Computed values

## cubic tungsten dioxide (space group Fm$\bar{3}$m)
PET-MAD-S 1.6 (machine-learned potential) results
atomic volume: 10 Å³ per atom
experimental value: WO2 (P21/c): volume = 11.09 Å³/atom (diffraction)

## tetragonal Ag$_{5}$Li$_{3}$ (space group P4/mmm), pressurized to 9 GPa
r2SCAN meta-GGA results
unit-cell edge length a: 2.869 Å
c lattice constant: 14.53 Å
calculated density: 7.776 g/cm3
average nearest-neighbour interatomic distance: 2.684 Å
minimum first-shell coordination distance d$_{min}$ of Li: 2.581 Å
d$_{max}$ from Li to its first coordination shell: 2.869 Å

## cubic KBaHgBi (space group F$\bar{4}$3m)
DFT (PBEsol) results
remark: doubtful
ε(0): 33

## trigonal VRu$_{2}$MoN$_{4}$ (space group P$\bar{3}$m1)
TASK results
mean density of states in a window of roughly ±0.2 eV centred on E$_{F}$: 0.764 states/eV per atom

## rhombohedral Zr$_{4}$MoN$_{5}$ (space group R$\bar{3}$m)
MACE-MPA-0 (machine-learned potential) results
minimum optical phonon frequency ω$_{min}$ at the Γ point (imaginary modes negative): 39.84 cm^-1

## IrHgTe4 (space group P2/m)
DFT (PBEsol) results
enthalpy of formation: -0.1 eV atom⁻¹

## tetragonal MnFe$_{2}$Si (space group P4/mmm), all spins aligned parallel
r2SCAN-L results
atomic volume: 11 Å³ per atom
experimental value: MnFe2Si (Fm-3m): volume = 10.92 Å³/atom (diffraction)

## triclinic ordered BaSn$_{0.25}$Ge$_{0.75}$O$_{3}$ (space group P1), -2% (001) biaxial strain
r2SCAN meta-GGA results
average in-plane stress (tensile positive): -2.218 GPa

## Ba2SrPbTe4 (space group P2/m)
PET-OMat-S (machine-learned potential) results
remark: without LO-TO splitting
maximum zone-center phonon frequency (no LO-TO splitting): 121 cm^-1

## Mn3CoNi4 (space group P4/mmm), +3% biaxial strain in the (001) plane
WC results
mean density of states in a window of roughly ±0.2 eV centred on E$_{F}$: 1.367 states/eV per atom
spin polarisation near the Fermi level: 10.55 %
maximum site-projected spin moment: 2.091 μB

## Nb2Re2S7Te (space group Pm), +0.5% uniaxial strain along [010]
HSE06+D3 results
computed electronic band gap: 1.1 eV

## tetragonal Hf$_{2}$VPt (space group P4/mmm)
HSE06 hybrid DFT results
remark: doubtful: differences from other cells or methods may come from unequal k-meshes, smearings or other settings
C11: 158.9 GPa
C12: 218.9 GPa
C13: 122.2 GPa
C33: 239.2 GPa
C44: 69.31 GPa

## tetragonal AlSc$_{2}$CSn (space group P4/mmm)
DFT (PBEsol) results
atomic volume: 17 Å³ per atom

## V8Zn (space group I4/mmm), -0.5% uniaxial strain along [100]
PET-OMat-S (machine-learned potential) results
atomic volume: 14 Å³ per atom

## cubic germane (space group I$\bar{4}$3m), pressurized to 1 GPa
rVV10 results
hole effective mass m$_{h}$* harmonically averaged over directions: 0.837 m_e

## Nb2WSi3C6 (space group P3m1)
PET-OMat-S (machine-learned potential) results
remark: without LO-TO splitting
maximum zone-center phonon frequency (no LO-TO splitting): 763 cm^-1